Simulation summary

formula, space group, case, functional, remark, result, experiment
ZnRh, Pm-3m, -, PBEsol, -, cell volume per atom 13.2 Å³/atom, -
tetragonal Al2 Co1 Rh1, #123, -, PBE, -, lowest optical phonon frequency at Γ (imaginary shown as negative) 162.3 1/cm, -
monoclinic O4 Sb4 Se1 Te1, #12, -, PBE+D3(BJ), -, ΔEf -0.87 eV/atom, -
corundum-type In2O3, R-3c, -, r²SCAN+rVV10, -, ΔEf -1.92 eV/atom, "formation enthalpy -925.92 kJ/mol, or -1.9193 eV/atom (α, 298 K)"
rhombohedral C5 Si3 Ti2, #160, "(0001)-plane biaxial strain: +2.4%, cell clamped out of plane", r2SCAN, doubtful, effective mass of electrons 0.78 mₑ, -
orthorhombic O4 Si1 Sn1, #65, biaxially strained by +0.75% in the (001) plane, PBE, -, cell volume per atom 10.3 Å³/atom, -
rhombohedral C2 Nb1 Ta1, #166, -, PET-OMat-S (machine-learned potential), -, ΔEf -0.59 eV/atom, -
monoclinic caustic soda, -, biaxially strained by +1.5% in the (010) plane, PBE, -, theoretical bandgap 3.00 eV, -
rhombohedral Ta3 Zr2, #166, -, PBEsol, -, cell volume per atom 19.1 Å³/atom, -
cubic Ge1 Ta1, #216, -, RPBE, -, cell volume per atom 25.7 Å³/atom, -
tetragonal Ge1 S4 Sb2, #119, -, HSE06, -, theoretical bandgap 0.00 eV, -
trigonal Ce2 Lu1 O6 Sc1, #156, -, PBE, -, largest atomic spin magnetic moment 0.921 Bohr magnetons, -
rhombohedral Cs1 F2 Na1, #166, biaxially strained by +1.5% in the (0001) plane, PBE, without LO-TO splitting, top zone-centre optical mode 248 1/cm, -
monoclinic Al1 Ga3 Sb4, #8, biaxially strained by +1.2% in the (001) plane, MACE-MPA-0 (machine-learned potential), -, strain energy 2.188 meV/atom; half-trace of the in-plane stress tensor (compression negative) 0.972 GPa, -
tetragonal Cu2 Mg1, #139, under uniaxial strain of +1.5% in the [100] direction, PBE, doubtful, strain energy -0.556 meV/atom, -
rhombohedral Cd1 Se1 Te1 Zn1, #160, -, Stillinger-Weber (force field), without LO-TO splitting, top zone-centre optical mode 297 1/cm, -
bromellite (beryllium monoxide), -, biaxially strained by +2.4% in the (10-10) plane, MACE-MPA-0 (machine-learned potential), without LO-TO splitting, top zone-centre optical mode 841 1/cm, "unstrained BeO (bromellite, P63mc): highest zone-centre phonon 1097 cm⁻¹ (Raman)"
trigonal Cu5 Pt1, #164, keeping the NiCu5 lattice, PBEsol, -, mean NN distance 2.457 Å; mean bond length between the Pt site and its 12 nearest neighbours 2.567 Å, -
Mg5Cd3S8, P222, -, HSE06, doubtful: it includes the strain energy of another functional's geometry, ΔE relative to the P-4 configuration 1.023 meV/atom, -
tetragonal K1 La1 O6 Ti2, #123, -, LDA, doubtful, reciprocal of the direction-averaged inverse hole effective mass 1.165 mₑ, -
BaTaSbO6, F-43m, -, PBE, doubtful, reciprocal of the direction-averaged inverse hole effective mass 1.476 mₑ, -
cubic ruthenium diselenide, #205, -, PBE+D3(BJ), -, cell volume per atom 17.5 Å³/atom, volume 17.42 Å³/atom (diffraction)
monoclinic Ge1 N2 O1 Si1, #8, -, AM05, -, cell volume per atom 13.0 Å³/atom, -
diopside (calcium magnesium disilicate), #15, biaxially strained by +1% in the (001) plane, LDA, -, longest Ca–X distance (X = first-shell neighbor) 2.704 Å; strain along the (001) plane normal -0.438 %, -